DFT results

TaFeB [Pnma, orthorhombic] was studied in DFT (r2SCAN), where its maximum local magnetic moment equals 2.00 μB, its μ_0M_s equals 0.67 T, its unsigned degree of spin polarisation at EF equals 24 % and its energy of the lowest non-ferromagnetic order relative to the ferromagnetic state equals 45 meV per magnetic atom.
When Fe3Sn (P63/mmc) is measured, the ordered moment is 2.2 μB (for Fe, saturation magnetisation) and the saturation magnetisation is 1.48 T (300 K). Fe3Sn [P6_3/mmc, hexagonal] was studied in DFT (PBEsol), where its maximum local magnetic moment equals 2.21 μB, its μ_0M_s equals 1.45 T, its unsigned degree of spin polarisation at EF equals 3 % and its energy of the lowest non-ferromagnetic order relative to the ferromagnetic state equals 41 meV per magnetic atom.
Lu (lutetium) [P6_3/mmc, hexagonal] was studied in r²SCAN+rVV10, where its maximum local magnetic moment equals 0.32 μB, its μ_0M_s equals 0.23 T, its unsigned degree of spin polarisation at EF equals 7 % and its energy of the lowest non-ferromagnetic order relative to the ferromagnetic state equals 11 meV per magnetic atom.
Ga7RhMo8O32 [Fmm2, orthorhombic] was studied in r²SCAN+U (remark: the magnetic order is undecided), where its maximum local magnetic moment equals 0.56 μB, its μ_0M_s equals 0.00 T and its energy of the lowest non-ferromagnetic order relative to the ferromagnetic state equals -7 meV per magnetic atom.
Within r²SCAN+rVV10, WCd11As24 [C222] (remark: the magnetic order is undecided) is found to have a maximum local magnetic moment of 1.07 μB, a μ_0M_s of 0.03 T, an unsigned degree of spin polarisation at EF of 85 % and an energy of the lowest non-ferromagnetic order relative to the ferromagnetic state of 0.0 meV per magnetic atom.
CoRh4 [R-3m, rhombohedral] was studied in DFT (r2SCAN), where its maximum local magnetic moment equals 2.16 μB, its μ_0M_s equals 0.42 T, its unsigned degree of spin polarisation at EF equals 17 % and its energy of the lowest non-ferromagnetic order relative to the ferromagnetic state equals 8 meV per magnetic atom.
pyrochlore Gd2Mn2O7 was studied in DFT (r2SCAN), where its maximum local magnetic moment equals 6.81 μB, its μ_0M_s equals 1.87 T and its energy of the lowest non-ferromagnetic order relative to the ferromagnetic state equals 4 meV per magnetic atom.
MnSc8Al7F48 [P-1, triclinic] was studied in DFT (r2SCAN) (remark: the magnetic order is undecided), where its maximum local magnetic moment equals 3.25 μB, its μ_0M_s equals 0.06 T and its energy of the lowest non-ferromagnetic order relative to the ferromagnetic state equals 0.0 meV per magnetic atom.